Within HSE06 hybrid DFT, In<sub>4</sub>P<sub>2</sub>AsSb (P-4m2) (P = 8 GPa) is found to have a theoretical band gap E<sub>g</sub> of 0.97 eV.
Within MACE-MPA-0 (machine-learned potential), LuSc<sub>3</sub>O<sub>6</sub> (R3) is found to have a ΔE<sub>f</sub> of -3.71 eV per atom.
CaSnTi<sub>2</sub>O<sub>6</sub> (Pmm2) was studied in optB88-vdW, where its theoretical direct band gap equals 1.999 eV.
Within rev-vdW-DF2, h-BN (P6<sub>3</sub>/mmc) (-1.6% [11-20] uniaxial strain) (remark: without LO-TO splitting) is found to have a highest phonon wavenumber at q = 0 (without LO–TO splitting) of 1390 cm⁻¹. As measured, unstrained BN (hexagonal, AA' stacking, P63/mmc) has a highest zone-centre phonon of 1367 cm⁻¹ (infrared spectroscopy).